At the r2SCAN level, NbN (Fm-3m) shows an isotropic modulus of rigidity of 131 GPa, an isotropic modulus of elasticity E of 347 GPa, an isotropic Poisson's ratio of 0.323, a C11 of 703 GPa, a C12 of 137 GPa and a C13 of 137 GPa. As measured, it has a shear modulus of 165 GPa (Voigt average of elastic constants measured by neutron scattering), a Young's modulus of 400 GPa (sound velocity), a Poisson's ratio of 0.26 (sound velocity), a C11 of 608 GPa (295 K, neutron scattering) and a C12 of 134 GPa (295 K, neutron scattering).

According to optB86b-vdW, chromium(III) oxide chloride (CrOCl) (Pmmn) (remark: in its own antiferromagnetic order) has a magnetic moment per atom of 0.00 μB per atom.

According to BEEF-vdW, barium boride (BaB6) (Pm-3m) has an isotropic modulus of rigidity of 131 GPa, an isotropic modulus of elasticity E of 302 GPa, an isotropic Poisson's ratio of 0.153, a C11 of 382 GPa, a C12 of 26.2 GPa and a C13 of 26.2 GPa. Measurements on BaB6 (Pm-3m) find a Young's modulus of 385 GPa (298 K).

At the PBEsol level, beta-germanium(IV) sulfide (P21/c) shows a lattice constant a of 6.738 Å, a unit-cell parameter b of 16.217 Å, a lattice parameter c of 11.837 Å and a crystallographic angle β of 90.97 deg. In the lab, it shows a = 6.695, b = 16.037, c = 11.423 Å (monoclinic layered, single crystal, 300 K, single-crystal X-ray diffraction, on the paper's own axes).